GGA-PBEsol predicts that orthorhombic nickel germanide (-3% biaxial strain in the (001) plane) (remark: without LO-TO splitting) has a highest zone-center phonon frequency of 299 cm⁻¹. HSE gives AgAl (P2₁3, No. 198) (remark: without LO-TO splitting) a highest zone-center phonon frequency of 273 cm⁻¹. Experiment gives CO2 (alpha-CO2 (cubic), Pa-3) a highest zone-centre phonon of 2344 cm⁻¹ (film, 65 K, infrared transmission spectroscopy). r2SCAN+D3(BJ) gives CO₂ (carbon dioxide) (C2/c, No. 15) (remark: without LO-TO splitting) a highest zone-center phonon frequency of 2408 cm⁻¹. GGA-PBEsol gives LiRhS₂ (P-3m1, No. 164) (remark: without LO-TO splitting) a highest zone-center phonon frequency of 331 cm⁻¹. GGA-PBEsol gives IrNb₅ (Cmmm, No. 65) (remark: without LO-TO splitting) a highest zone-center phonon frequency of 256 cm⁻¹. r²SCAN gives B1 scandium phosphide (remark: without LO-TO splitting) a highest zone-center phonon frequency of 301 cm⁻¹. PET-OMAD-S (machine-learned potential) gives CaGa₂In₂ (P-3m1, No. 164) (remark: without LO-TO splitting) a highest zone-center phonon frequency of 192 cm⁻¹. r2SCAN+rVV10 gives Ge₃O₄Sn (Pm, No. 6) (remark: without LO-TO splitting) a highest zone-center phonon frequency of 678 cm⁻¹. MACE-MPA-0 (machine-learned potential) predicts that Cd3ZnSe3Te (Cm) (+1.5% uniaxial strain along [100], other dimensions held) (remark: without LO-TO splitting) has a highest zone-center phonon frequency of 168 cm⁻¹. GGA-PBEsol predicts that Cr₄HfNb (F-43m, No. 216) (+3% biaxial strain in the (110) plane, other dimensions held) (remark: without LO-TO splitting) has a highest zone-center phonon frequency of 350 cm⁻¹. PET-OMat-S (machine-learned potential) gives C₂GaSiTi₄ (P-6m2, No. 187) (remark: without LO-TO splitting) a highest zone-center phonon frequency of 631 cm⁻¹. GGA-PBEsol predicts that Ag₂GeS₄Si (Fmm2, No. 42) (remark: without LO-TO splitting) has a highest zone-center phonon frequency of 509 cm⁻¹. r²SCAN predicts that Ni₅V (C2/m, No. 12) (+1% uniaxial strain along [001]) (remark: without LO-TO splitting) has a highest zone-center phonon frequency of 283 cm⁻¹. rev-vdW-DF2 gives TlBr2I (C2/m) (remark: without LO-TO splitting) a highest zone-center phonon frequency of 157 cm⁻¹. MACE-MPA-0 (machine-learned potential) predicts that Ag₂Ca (Imma, No. 74) (+3% biaxial strain in the (010) plane, other dimensions held) (remark: without LO-TO splitting) has a highest zone-center phonon frequency of 163 cm⁻¹. rVV10 gives AuAsCO (P21/m) (on the lattice of AgAsCO) (remark: without LO-TO splitting) a highest zone-center phonon frequency of 1899 cm⁻¹.